Calculated properties

Within r2SCAN meta-GGA, AlB2-type tungsten diboride (no spin) is found to have an E_form of -0.05 eV/atom. Within r²SCAN+rVV10, ordered Sb2Te2.5Se0.5 (R-3m) is found to have an E_form of -0.16 eV/atom. RbOs2O6 (Fd-3m) was studied in DFT (PBEsol), where its E_form equals -1.28 eV/atom. BeMnO3 (R-3c) was studied in r2SCAN meta-GGA, where its E_form equals -2.26 eV/atom. AlAsO6Pb (P312) was studied in r²SCAN+rVV10, where its E_form equals -1.85 eV/atom. Within HSE06 hybrid DFT, BaLa2O4 (Fd-3m) is found to have an E_form of -3.25 eV/atom. Within HSE06 hybrid DFT, ordered MgSn0.5Ge0.5P2 (I-4) is found to have an E_form of -0.38 eV/atom. Within r²SCAN+rVV10, BiSbSnTe (R3m) is found to have an E_form of -0.16 eV/atom. Within r²SCAN+U, Fe3O12Sb2Ta (Cmmm) is found to have an E_form of -1.98 eV/atom. ClH3INSn (P1) was studied in r²SCAN+rVV10, where its E_form equals -0.63 eV/atom. CuInTi (F-43m) was studied in r2SCAN meta-GGA, where its E_form equals -0.12 eV/atom. Within HSE06 hybrid DFT, silicon carbide (P-3m1) is found to have an E_form of -0.21 eV/atom. As measured, SiC (F-43m) has a formation enthalpy of -73.19 kJ/mol (298.15 K). Within DFT (PBEsol), Ir2Ni2Pt (I4/mmm) is found to have an E_form of -0.03 eV/atom. Within r2SCAN meta-GGA, As7Ba3Cd4CeLiMg (Pm) is found to have an E_form of -0.96 eV/atom. ordered Mg0.2Cd0.8Cu (P4/m) was studied in r2SCAN meta-GGA, where its E_form equals 0.03 eV/atom. KMgB4 (P6/mmm) was studied in r2SCAN meta-GGA, where its E_form equals 0.12 eV/atom.